[DFT-r2SCAN] CaMnFeSi₂ (I4̄m2), (100) slab, 7.7 Å film: N(E) within ~0.2 eV of EF = 0.523 states/eV per atom, largest on-site spin moment = 3.496 μ_B
[DFT-PBEsol] Ga₂Al₃O₈ (C2/m): cell volume per atom = 9.8 Å³ per atom
[vdW-DF-C09] LiCrBr₄ (P2/m): magnetization M = 0.50 μB/atom
[r2SCAN+SOC] Rh₂PtIn (P4/mmm), neutral Rh-on-In antisite defect, 32-atom cell: N(E) within ~0.4 eV of EF = 0.903 states/eV per atom
[BEEF-vdW] SrMg2InSn (I4mm), (100) surface, 11.7 Å film: N(E) within ~0.2 eV of EF = 0.336 states/eV per atom
[MACE-MPA-0 (machine-learned potential)] Ti₂NbRu₃ (P4/mmm): elastic constant C44 = 55.98 GPa, Poisson's ratio (Voigt–Reuss–Hill average) = 0.349
[vdW-DF2] KSnFBr2 (P21/m), sheet, 1 layer: directionally averaged hole effective mass (harmonic mean) = 1.143 m_e
[DFT-PBEsol] VNiGe (Pnma), (001) slab, 14.0 Å film: work function φ = 4.48 eV
[SOGGA] Ti₂Pd₂In (P4/mbm), (100) slab, 14.7 Å film: N(E) within ~0.2 eV of EF = 1.079 states/eV per atom
[DFT-r2SCAN] YRu₄Sn₆ (I4̄2m), (001) slab, 9.8 Å film: work function φ = 4.78 eV
[DFT-r2SCAN] Cd₂OTe (I4̄2d), (110) slab, 6.1 Å film: CBM depth below vacuum = 4.24 eV
[PET-MAD-S 1.6 (machine-learned potential)] cubic Cs2NaAlF6 (Fm-3m): cell volume per atom = 15.8 Å³ per atom [experimental value: Cs2NaAlF6 (R-3m): volume = 16.42 Å³/atom (diffraction)]
[DFT-PBEsol] Ag8Cu, (001) film, about 11 Å thick ({311} on the underlying cubic axes), with Au for the outermost Ag: average nearest-neighbour interatomic distance = 2.723 Å, out-of-plane distance between the outermost atoms = 9.205 Å, nearest-neighbor distance between a substituted site and the rest of the film = 2.753 Å
[DFT-PBEsol] Zr₄MnRh₃ (P4/mmm): N(E) within ~0.2 eV of EF = 0.814 states/eV per atom
[DFT-HSE06] Mg2YPd4Al (R-3m), (11-20) surface, 4.5 Å film: work function φ = 3.55 eV
[DFT-HSE06] RbTlI₂ (R3m), (112̄0) slab, 14.7 Å film: calculated band-gap energy = 3.68 eV
[DFT-r2SCAN] RhPd₂In₄ (I4/mmm), neutral Pd-on-Rh antisite defect, 28-atom cell, from the pure elements: ΔEf = -0.10 eV
[DFT-r2SCAN] dicalcium stannate (Pbam), Mg-on-Ca substitution, 1 in 8: calculated widest gap in the density of states around EF = 3.504 eV, calculated ε(lowest unoccupied) − ε(highest occupied) = 3.504 eV [experimental value: undoped Ca2SnO4 (Pbam): band gap = 5.05 eV]
[MACE-MPA-0 (machine-learned potential)] Fe₂GeO₅ (Cmcm), (001) slab, 14.2 Å film: γ_surf = 0.98 J m-2
[PET-OMat-S (machine-learned potential)] Ba2IrNiZn6 (R-3m), (11-20) surface, 9.9 Å film: γ_surf = 0.76 J m-2
[DFT-PBEsol] Ba6GaSb2 (P31m), neutral O interstitial, 27-atom cell: N(E) within ~0.4 eV of EF = 0.733 states/eV per atom
[DFT-HSE06] InGaAl₂N₄ (P4̄2c), Ge-on-In substitution, 1 in 4: calculated widest gap in the density of states around EF = 3.151 eV, calculated ε(lowest unoccupied) − ε(highest occupied) = 0.000 eV
[DFT-PBEsol] ferrous tantalate (C2/m), neutral O monovacancy (next to 1 Ta), 36-atom cell, from the pure elements: ΔEf = 5.67 eV
[DFT-PBEsol] SrMg₄In₈ (C2/m), neutral In-on-Mg antisite defect, 26-atom cell, from the pure elements: ΔEf = 0.38 eV
[DFT (LDA)] AgBSe₂, neutral Ag monovacancy in a sheet, 32-atom cell, from the pure elements (remark: doubtful: it includes the strain energy of another functional's geometry): ΔEf = 0.90 eV
[PET-OMAD-S (machine-learned potential)] Si3CSn2 (Cm): E_form = 0.26 eV atom⁻¹
[DFT-r2SCAN] HfCo₂Ga₅ (I4/mmm), (100) slab, 3.9 Å film: average nearest-neighbour interatomic distance = 2.543 Å, extent of the slab's atomic coordinates along the surface normal = 2.420 Å, shortest interatomic distance = 2.448 Å
[r2SCAN+SOC] Au₂Bi₃ (P6₃/mmc), neutral H interstitial, 30-atom cell, Au-rich (remark: doubtful: it includes the strain energy of another functional's geometry): ΔEf = 0.79 eV
[DFT-PBEsol] Hf₃Ti₅Zn₂ (Amm2) (remark: doubtful: it relaxed to a cell whose proportions differ from the given one's by over 8%): E_form = -0.06 eV atom⁻¹
[MACE-MPA-0+D3(BJ) (machine-learned potential)] Rh₄Bi₃PS₄ (R3): VRH shear modulus G = 58.43 GPa, aggregate Young's modulus Y (VRH) = 153.6 GPa, highest Γ-point phonon frequency of the simulation cell = 313.2 cm⁻¹, excess enthalpy over a mechanical mixture of P213 RhBiS and P213 RhPS = 58.07 meV per atom, Poisson's ratio (Voigt–Reuss–Hill average) = 0.314, longitudinal wave velocity of the polycrystalline aggregate = 4.885 km s⁻¹
[DFT-PBEsol] CoPdSi₄ (R3̄m), (112̄0) slab, 7.7 Å film: γ_surf = 1.50 J m-2
[HISS] FrCrSe₂, slab model of the (112̄0) surface, about 8 Å thick (on the ordered crystal's own axes), with Cs for the outermost Fr: calculated band-gap energy = 1.46 eV